First-principles data

gallium(III) nitride (GaN) (P-6m2)
functional: GFN1-xTB (tight binding)
volume: 11.7 Å³/atom
expt.: GaN (P63mc): volume 11.52 Å³/atom (diffraction)

α-Ti (P63/mmc), +1.5% uniaxial strain along [1-100]
functional: revPBE
volume: 17.8 Å³/atom
expt.: unstrained Ti (P63/mmc): volume 17.66 Å³/atom (diffraction)

BST50 (BaSrTi2O6) (Fm-3m), -1.2% biaxial strain in the (001) plane
functional: GGA-PBEsol
volume: 12.0 Å³/atom

Ga4TeSe3 (P3m1), -0.5% biaxial strain in the (0001) plane
functional: PBE+D3
volume: 26.5 Å³/atom

In3N2P (P3m1)
functional: GGA-PBEsol
volume: 18.3 Å³/atom

MgCaF2I2 (R-3m)
functional: GGA-PBE
volume: 33.8 Å³/atom

AlB7N8 (Imm2), at 6 GPa
functional: GFN1-xTB (tight binding)
volume: 8.6 Å³/atom

Al8Cu2Ni5Ir (Cmmm), -1% biaxial strain in the (001) plane
functional: GGA-PBEsol
volume: 12.1 Å³/atom

Na5Mn4FeO10 (R-3m)
functional: PBE+U
volume: 11.2 Å³/atom

B2 rhodium aluminide (Pm-3m), at 6 GPa
functional: rSCAN
volume: 13.0 Å³/atom

PdSiAs (F-43m)
functional: GGA-PBEsol
volume: 17.4 Å³/atom

bismuth (Bi) (C2/m)
functional: r2SCAN+D3(BJ)
volume: 32.8 Å³/atom
expt.: Bi (R-3m): volume 34.99 Å³/atom (4 K, diffraction)

Sn5S2Se2Te (Imm2), +1.5% biaxial strain in the (010) plane
functional: GGA-PBEsol
volume: 27.0 Å³/atom

NiCoFe2 (P4mm), -0.75% uniaxial strain along [100]
functional: EAM (force field)
volume: 11.3 Å³/atom

wurtzite SiGe (P6_3mc)
functional: rSCAN
volume: 21.4 Å³/atom

SnGeSi6 (R3m)
functional: r²SCAN
volume: 22.1 Å³/atom

NiCo3GeSi3 (Pm)
functional: GGA-PBEsol
volume: 11.8 Å³/atom

Zn4Se2TeS (Pmm2)
functional: Stillinger-Weber (force field)
volume: 23.6 Å³/atom

Nb5Ta5Si6 (I-4), +0.8% biaxial strain in the (001) plane
functional: MACE-MPA-0 (machine-learned potential)
volume: 16.1 Å³/atom

hafnium titanate (HfTiO4) (I4_1md), +2.25% biaxial strain in the (001) plane
functional: SevenNet-0 (machine-learned potential)
volume: 12.1 Å³/atom

rock-salt InN (Fm-3m), at 10 GPa
functional: revPBE
volume: 12.4 Å³/atom
expt.: InN (P63mc) at ambient pressure: volume 15.39 Å³/atom (diffraction)

Ruddlesden-Popper HfSr2O4 (I4/mmm)
functional: GGA-PBEsol
volume: 15.0 Å³/atom

Mo3WS2Se6 (Cm)
functional: PET-MAD-S 1.6+D3(BJ) (machine-learned potential)
volume: 20.1 Å³/atom

Al2NP (R3m), -2.4% biaxial strain in the (0001) plane
functional: GGA-PBEsol
volume: 14.4 Å³/atom